| compound | symmetry | case | experiment | theory | remark | result |
|---|---|---|---|---|---|---|
| TiMoN(11-20) surface | P3m1, No. 156 | 4.5 Å film | - | PET-OMat-S (machine-learned potential) | - | surface energy per unit area 2.54 J/m^2 |
| PbSn2O3 | P21/m | Bi substituting for Sn (site 2 of 2), 1 in 8 | - | PBE+D3(BJ) | - | substitution energy 1.30 eV |
| AcN | P63mc | Si substituting for N, 16.7% Si | - | r2SCAN | doubtful: a missing or small moment may come from starting with too little spin, or none | density of electronic states g(E) within roughly 0.4 eV on either side of the Fermi level 0.644 states/eV per atom |
| In2GaN3 | P3m1, No. 156 | Mg on the In site (Mg_In) (site 2 of 2), 25% Mg | - | r2SCAN+rVV10 | doubtful: the moment doesn't fit the electron count, so bands are partly filled on this k-mesh | total spin moment per cell 0.804 μ_B; highest spin magnetic moment among all atomic sites 0.594 μ_B |
| face-centered cubic Pt(001) surface | - | 9.9 Å film | Pt (Fm-3m): work function = 5.65 eV (photoelectric effect and contact potential difference) | PBE | - | vacuum work function 5.70 eV |
| TiSnSe4 | P2/m, No. 10 | ultrathin sheet, 1 layer | - | PBE+D3(BJ) | - | ΔE_f -0.58 eV atom⁻¹ |
| 2H-TaS2 | - | - | formation enthalpy = -354 kJ/mol (powder, Kubaschewski's thermochemical tables) | MACE-MPA-0 (machine-learned potential) | doubtful: it includes the strain energy of another functional's geometry | ΔE_f -1.04 eV atom⁻¹ |
| B2 NiMn(110) surface | - | 12.2 Å film | - | PBEsol | - | vacuum work function 4.70 eV |